Simulation summary

According to r2SCAN meta-GGA, Cu2SiTe2Se in Cmc21 has a volume per atom of 24.1 Å³/atom.

At the r2SCAN+rVV10 level, PbGe$_3$Te$_4$ in R3m shows a volume per atom of 30.1 Å³/atom.

At the r2SCAN+rVV10 level, Cu$_2$CdSnSeS$_3$ in Cm shows a volume per atom of 21.7 Å³/atom.

At the r2SCAN meta-GGA level, HoAl$_3$ in Pm$\bar{3}$m shows a volume per atom of 18.8 Å³/atom. Experimentally, HoAl3 (R-3m) has a volume of 18.98 Å³/atom (diffraction).

At the HSE06 hybrid DFT level, Sc$_2$TeS$_2$ in Immm shows a volume per atom of 25.1 Å³/atom.

At the r2SCAN meta-GGA level, BaSr(O2)2 in C2/m shows a volume per atom of 15.6 Å³/atom.

At the r2SCAN meta-GGA level, LiCu3Ge in P21/m shows a volume per atom of 12.2 Å³/atom.

At the r2SCAN meta-GGA level, thulium vanadate (TmVO$_4$) in I4$_1$/a shows a volume per atom of 11.3 Å³/atom. Measurements on TmVO4 (I41/amd) find a volume of 12.66 Å³/atom (diffraction).

At the r2SCAN meta-GGA level, Y$_2$Co$_3$Ge$_5$ in Ibam shows a volume per atom of 16.1 Å³/atom.

According to r2SCAN+rVV10, GaGeI in Cmcm has a volume per atom of 29.9 Å³/atom.

At the r2SCAN meta-GGA level, NdCoRuSi$_2$ in I$\bar{4}$m2 shows a volume per atom of 16.3 Å³/atom.

According to r2SCAN+U, CuFeO$_3$ in C2/m has a volume per atom of 11.3 Å³/atom.

At the r2SCAN+U level, NiNb$_2$O$_4$(SO$_3$)$_2$ in P$\bar{1}$ shows a volume per atom of 12.9 Å³/atom.

According to r2SCAN meta-GGA, thortveitite-type indium germanate has a volume per atom of 13.0 Å³/atom. Measurements on it find a volume of 12.54 Å³/atom (diffraction).

At the r2SCAN+rVV10 level, BaSiP$_2$ in C2/c shows a volume per atom of 24.5 Å³/atom.

At the r2SCAN meta-GGA level, Ga$_6$MoO$_{12}$ in R$\bar{3}$ shows a volume per atom of 9.9 Å³/atom.

According to r2SCAN+U, Fe7Ti3O15 in P-1 has a volume per atom of 10.4 Å³/atom.

At the DFT (PBEsol) level, ScGaO$_3$ in C2/m shows a volume per atom of 11.7 Å³/atom.

At the r2SCAN meta-GGA level, TiRuSi in Ima2 shows a volume per atom of 14.1 Å³/atom. As measured, it has a volume of 14.16 Å³/atom (diffraction).

At the r2SCAN+rVV10 level, Sr$_2$BiScO$_6$ in P2$_1$/c shows a volume per atom of 13.7 Å³/atom.

At the r2SCAN meta-GGA level, ordered Mg$_{0.75}$Zn$_{0.25}$Te in I$\bar{4}$2m shows a volume per atom of 32.5 Å³/atom.

According to HSE06+D3, SnGeO3 in R-3 has a volume per atom of 14.2 Å³/atom.

At the r2SCAN+rVV10 level, Cs2SmF5 in Pnma shows a volume per atom of 20.3 Å³/atom.

At the DFT (PBEsol) level, Ti$_2$NbSb in P4/mmm shows a volume per atom of 17.6 Å³/atom.